{"compound": "beta-beryllia", "system": "Rh replacing Be (RhBe), 1 in 16", "method": "DD-RSH-CAM", "theoretical largest eigenvalue gap in the neighborhood of the Fermi level [eV]": 6.679, "theoretical energy separation between the highest filled and lowest empty states [eV]": 6.679, "total spin moment per cell [μ_B]": 3, "largest on-site spin moment [μ_B]": 2.374, "measured": "undoped BeO (wurtzite, P63mc): band gap 10.6 eV"}
{"compound": "strontium oxychloride (Sr₄OCl₆)", "space_group": "P6₃mc", "system": "neutral Cl monovacancy (VCl) (4-fold site), 44-atom cell", "method": "PBEsol", "theoretical largest eigenvalue gap in the neighborhood of the Fermi level [eV]": 3.326, "theoretical energy separation between the highest filled and lowest empty states [eV]": 0.656}
{"compound": "ordered Cd₀.₅Hg₀.₅S₀.₇₅Te₀.₂₅", "space_group": "Pm", "system": "neutral antisite Cd on the Hg sublattice (CdHg) (next to 3 S and 1 Te), 32-atom cell", "method": "AK13", "theoretical largest eigenvalue gap in the neighborhood of the Fermi level [eV]": 0.894, "theoretical energy separation between the highest filled and lowest empty states [eV]": 0.894}
{"compound": "ordered SnS₁.₅Se₀.₂₅Te₀.₂₅", "space_group": "R3m", "method": "r2SCAN", "theoretical largest eigenvalue gap in the neighborhood of the Fermi level [eV]": 0.569, "theoretical energy separation between the highest filled and lowest empty states [eV]": 0.569}
{"compound": "MoO3", "space_group": "P1", "system": "neutral Mo vacancy (site 1 of 4), 32-atom cell", "method": "PBEsol", "remark": "doubtful", "theoretical largest eigenvalue gap in the neighborhood of the Fermi level [eV]": 0.927, "measured": "undoped MoO3 (α): band gap 3.0 eV (approximate, reported values vary from 2.7 to 3.2 eV)"}
{"compound": "niobium oxide triiodide (NbOI₃)", "space_group": "C2", "system": "Br replacing I (BrI) (site 3 of 3), 16.7% Br", "method": "GW (G0W0@r2SCAN)", "theoretical largest eigenvalue gap in the neighborhood of the Fermi level [eV]": 2.201, "theoretical energy separation between the highest filled and lowest empty states [eV]": 2.201}
{"compound": "KRuTeO6", "space_group": "P312", "method": "B1WC", "remark": "not the ground state", "theoretical largest eigenvalue gap in the neighborhood of the Fermi level [eV]": 1.464, "theoretical energy separation between the highest filled and lowest empty states [eV]": 1.464, "largest on-site spin moment [μ_B]": 2.009}
{"compound": "NbW2Mo2S10", "system": "sheet", "method": "HSE06", "theoretical largest eigenvalue gap in the neighborhood of the Fermi level [eV]": 1.734, "theoretical energy separation between the highest filled and lowest empty states [eV]": 0.000}
{"compound": "NaICl₂", "space_group": "P6₃/mmc", "method": "HSE06", "theoretical largest eigenvalue gap in the neighborhood of the Fermi level [eV]": 2.640, "theoretical energy separation between the highest filled and lowest empty states [eV]": 2.640}
{"compound": "β-As2Te3", "space_group": "R-3m", "system": "Pd substituting for Te (3-fold site), 1 in 21", "method": "r2SCANh", "theoretical largest eigenvalue gap in the neighborhood of the Fermi level [eV]": 0.255, "theoretical energy separation between the highest filled and lowest empty states [eV]": 0.255, "measured": "undoped As2Te3 (C2/m): band gap 1.0 eV (298 K)"}
{"compound": "double perovskite InOsCa₂O₆", "system": "Ga replacing In (GaIn), 1 in 4", "method": "HISS", "remark": "not the ground state", "theoretical largest eigenvalue gap in the neighborhood of the Fermi level [eV]": 3.023, "theoretical energy separation between the highest filled and lowest empty states [eV]": 3.023, "total spin moment per cell [μ_B]": 12, "largest on-site spin moment [μ_B]": 1.763}
{"compound": "ordered Ga₀.₁₂₅Al₀.₈₇₅P", "space_group": "P-42m", "system": "neutral P monovacancy (VP) (next to 3 Al and 1 Ga), 64-atom cell", "method": "HSE06", "theoretical largest eigenvalue gap in the neighborhood of the Fermi level [eV]": 1.412, "theoretical energy separation between the highest filled and lowest empty states [eV]": 0.620, "total spin moment per cell [μ_B]": 1, "largest on-site spin moment [μ_B]": 0.196}
{"compound": "KAsS₃", "space_group": "P1", "system": "Se replacing S (SeS) (2-fold site), 1 in 18", "method": "PBEsol0", "theoretical largest eigenvalue gap in the neighborhood of the Fermi level [eV]": 3.461, "theoretical energy separation between the highest filled and lowest empty states [eV]": 3.461}
{"compound": "SrCa2O3", "space_group": "P-3m1", "method": "HLE16", "theoretical largest eigenvalue gap in the neighborhood of the Fermi level [eV]": 4.530, "theoretical energy separation between the highest filled and lowest empty states [eV]": 4.530}
{"compound": "GaAl3PAs3", "space_group": "Pmm2", "system": "Hg substituting for Ga, 1 in 4", "method": "LDA", "theoretical largest eigenvalue gap in the neighborhood of the Fermi level [eV]": 1.284, "theoretical energy separation between the highest filled and lowest empty states [eV]": 0.000}
{"compound": "tetragonal lead monoxide", "method": "DD-r2SCANH", "theoretical largest eigenvalue gap in the neighborhood of the Fermi level [eV]": 2.369, "theoretical energy separation between the highest filled and lowest empty states [eV]": 2.369, "measured": "band gap 1.8 eV (tetragonal alpha-PbO (litharge), single crystal, reflectivity)"}
{"compound": "AgS₂", "space_group": "Cc", "method": "HSE06", "theoretical largest eigenvalue gap in the neighborhood of the Fermi level [eV]": 2.653, "theoretical energy separation between the highest filled and lowest empty states [eV]": 2.653}
{"compound": "Ga₂AgLiS₄", "space_group": "I-42m", "system": "Ge replacing Ga (GeGa), 1 in 8", "method": "HSE06", "theoretical largest eigenvalue gap in the neighborhood of the Fermi level [eV]": 1.187, "theoretical energy separation between the highest filled and lowest empty states [eV]": 0.000}
{"compound": "Na3VF6", "space_group": "P21/c", "system": "Hf substituting for V, 1 in 4", "method": "r2SCAN", "theoretical largest eigenvalue gap in the neighborhood of the Fermi level [eV]": 4.499, "theoretical energy separation between the highest filled and lowest empty states [eV]": 0.000}
{"compound": "Zn₆SSe₅", "space_group": "Pmm2", "method": "RS-DDH", "theoretical largest eigenvalue gap in the neighborhood of the Fermi level [eV]": 2.508, "theoretical energy separation between the highest filled and lowest empty states [eV]": 2.508}
{"compound": "hexagonal perovskite barium nickelate", "system": "Zr replacing Ni (ZrNi), 1 in 6", "method": "HSE06", "theoretical largest eigenvalue gap in the neighborhood of the Fermi level [eV]": 3.154, "theoretical energy separation between the highest filled and lowest empty states [eV]": 3.154}
{"compound": "Ag₂ThBa₂Se₅", "space_group": "C2/m", "system": "Sr replacing Ba (SrBa), 1 in 6", "method": "HSE06", "theoretical largest eigenvalue gap in the neighborhood of the Fermi level [eV]": 1.801, "theoretical energy separation between the highest filled and lowest empty states [eV]": 1.801}
{"compound": "Sn₂TiS₆", "system": "Sc replacing Ti (ScTi) in a sheet, 1 in 4", "method": "r2SCAN", "theoretical largest eigenvalue gap in the neighborhood of the Fermi level [eV]": 0.833, "theoretical energy separation between the highest filled and lowest empty states [eV]": 0.000}
{"compound": "Rb3LaCl6", "space_group": "R-3", "system": "S substituting for Cl, 1 in 18", "method": "HSE06", "theoretical largest eigenvalue gap in the neighborhood of the Fermi level [eV]": 3.051, "theoretical energy separation between the highest filled and lowest empty states [eV]": 1.982, "total spin moment per cell [μ_B]": 1, "largest on-site spin moment [μ_B]": 0.786}
{"compound": "w-BN", "space_group": "P63mc", "system": "Cl substituting for N, 2.78% Cl", "method": "PBEsol", "remark": "doubtful: the cell's symmetry or starting geometry may have kept it from a lower structure", "theoretical largest eigenvalue gap in the neighborhood of the Fermi level [eV]": 4.082, "theoretical energy separation between the highest filled and lowest empty states [eV]": 0.000, "measured": "undoped BN (phase not stated): band gap 6.4 eV (300 K, indirect)"}
{"compound": "In4Al3P6Sb", "space_group": "P1", "method": "LDA", "theoretical largest eigenvalue gap in the neighborhood of the Fermi level [eV]": 0.851, "theoretical energy separation between the highest filled and lowest empty states [eV]": 0.851}
{"compound": "Hg₂BeTe₃", "space_group": "P1", "method": "mTASK", "theoretical largest eigenvalue gap in the neighborhood of the Fermi level [eV]": 0.805, "theoretical energy separation between the highest filled and lowest empty states [eV]": 0.805}
{"compound": "Mg3S2Se", "space_group": "Immm", "method": "HSE06", "theoretical largest eigenvalue gap in the neighborhood of the Fermi level [eV]": 3.220, "theoretical energy separation between the highest filled and lowest empty states [eV]": 3.220}
{"compound": "MgCdHg2S4", "space_group": "I-42m", "system": "Tl substituting for Cd, 1 in 8", "method": "HISS", "theoretical largest eigenvalue gap in the neighborhood of the Fermi level [eV]": 1.403, "largest on-site spin moment [μ_B]": 0.169}
{"compound": "β-YDS", "system": "Cd replacing Si (CdSi), 1 in 6", "method": "evGW@r2SCAN", "remark": "doubtful", "theoretical largest eigenvalue gap in the neighborhood of the Fermi level [eV]": 3.389}
{"compound": "AgAlO2", "space_group": "Pna21", "system": "Fe substituting for Al, 1 in 8", "method": "HSE06", "theoretical largest eigenvalue gap in the neighborhood of the Fermi level [eV]": 2.318, "theoretical energy separation between the highest filled and lowest empty states [eV]": 2.318, "total spin moment per cell [μ_B]": 5, "largest on-site spin moment [μ_B]": 4.127, "measured": "undoped AgAlO2 (orthorhombic β, Pna21): band gap 2.95 eV"}
{"compound": "Ga₄BAs₃Sb₂", "space_group": "Cm", "system": "Bi replacing Sb (BiSb) (next to 2 B and 2 Ga), 1 in 10", "method": "PBE0", "theoretical largest eigenvalue gap in the neighborhood of the Fermi level [eV]": 1.618, "theoretical energy separation between the highest filled and lowest empty states [eV]": 1.618}